MgCd2S3 (10-10) in P-3m1, no. 164 (13.1 Å slab) was studied in PBEsol, where its calculated smallest direct gap equals 0.994 eV.
Sc4SnC2Se (11-20) in P-6m2, no. 187 (5.1 Å slab) was studied in PBEsol (remark: doubtful: the gap is so narrow that the bands may be crossed or inverted), where its calculated smallest direct gap equals 0.025 eV.
RbBS3 (001) in P2_1/c, no. 14 (5.6 Å slab) was studied in HSE06, where its calculated smallest direct gap equals 3.294 eV.
Cs2SnBr4I2 (100) in I4/mmm, no. 139 (7.9 Å slab) was studied in HSE06, where its calculated smallest direct gap equals 2.388 eV. Experimentally, Cs2SnBr4I2 (alloy, Fm-3m) has a band gap of 1.63 eV (film, from diffuse reflectance spectra).
A 2D sheet of WMoS2Se2 in C2/m, no. 12 (1 monolayer) was studied in HSE06+D3, where its calculated smallest direct gap equals 2.206 eV. In experiments on WMoS2Se2 (alloy, P63/mmc), the optical gap is 1.74 eV (nanostructure, UV-Vis absorbance).
Na2Tl3Br5 in C2/m, no. 12 was studied in GW (G0W0@r2SCAN), where its calculated smallest direct gap equals 4.470 eV.
Within r²SCAN, alpha-calcium fluoride is found to have a calculated smallest direct gap of 8.293 eV. In the lab, CaF2 (Fm-3m) shows a smallest direct gap of 11.7 eV (fluorite, single crystal, Γ15-Γ1 interband transition, above exciton peak, reflection spectra).
Ag2CdSiS3Se (010) in Cm, no. 8 (7.8 Å slab) was studied in WC, where its calculated smallest direct gap equals 1.576 eV.
Within r²SCAN, Hg3STe2 (100) in I-4m2, no. 119 (4.5 Å slab) is found to have a calculated smallest direct gap of 1.076 eV.
CsTlTe in P3m1 was studied in HISS+SOC, where its calculated smallest direct gap equals 1.880 eV.
Within r²SCAN, the (11-20) surface of Sr2ScBiO6 in R-3 (11.6 Å film) is found to have a calculated smallest direct gap of 1.637 eV.
Within HSE06, alpha-sodium alanate (101) (13.5 Å slab) is found to have a calculated smallest direct gap of 5.595 eV.
TlInF3 (100) in I4/mmm, no. 139 (8.6 Å slab) was studied in HSEsol, where its calculated smallest direct gap equals 3.902 eV.
Within r2SCAN+D3(BJ)-ATM, SrInN (100) in P4/nmm, no. 129 (5.8 Å slab) (remark: doubtful: the gap is so narrow that the bands may be crossed or inverted) is found to have a calculated smallest direct gap of 0.621 eV.
Within HSE06, Fr2AgAuCl6 (100) in I4/mmm, no. 139 (14.5 Å slab) is found to have a calculated smallest direct gap of 2.210 eV.
Within HSE06@PBE, Na3BiO4 (010) in P2/c, no. 13 (13.4 Å slab) is found to have a calculated smallest direct gap of 2.548 eV. In the lab, bulk Na3BiO4 (monoclinic, P2/c) shows a band gap of 2.61 eV (powder).
CsPbAs (010) in R3m, no. 160 (19.6 Å slab) was studied in HSE06, where its calculated smallest direct gap equals 0.967 eV.
Within HLE16, Ga2AlAs3 (010) in Cc, no. 9 (6.9 Å slab) is found to have a calculated smallest direct gap of 1.903 eV.
K3NbSe2Te2 (110) in Fmm2, no. 42 (20.2 Å slab) was studied in PBEsol, where its calculated smallest direct gap equals 1.316 eV.
ordered GaP0.5As0.5 (010) in P2_1/m, no. 11 (17.6 Å slab) was studied in WC, where its calculated smallest direct gap equals 0.673 eV. Measurements on GaP0.5As0.5 (alloy, F-43m) find a smallest direct gap of 2.04 eV (polycrystal, 1e+17 carriers per cm³, 300 K, electroreflectance).
Within HSE06, CdSnZn2Te4 (100) in I-4, no. 82 (9.8 Å slab) is found to have a calculated smallest direct gap of 1.387 eV.
A (10-11)-oriented film of ZrGe2O6 (around 12 Å in thickness, indices relative to the ordered structure's axes, outermost O exchanged for S) was studied in HSEsol+SOC, where its calculated smallest direct gap equals 3.832 eV.
The (010) surface of BeZnS2 in Cm (9.0 Å film) was studied in r²SCAN, where its calculated smallest direct gap equals 3.552 eV.
Within PBEsol, a (110)-oriented film of Rb2TeO2F4 (approximately 10 Å in thickness, {10-10}-oriented in the parent hexagonal frame, potassium in place of the outermost rubidium) is found to have a calculated smallest direct gap of 3.155 eV.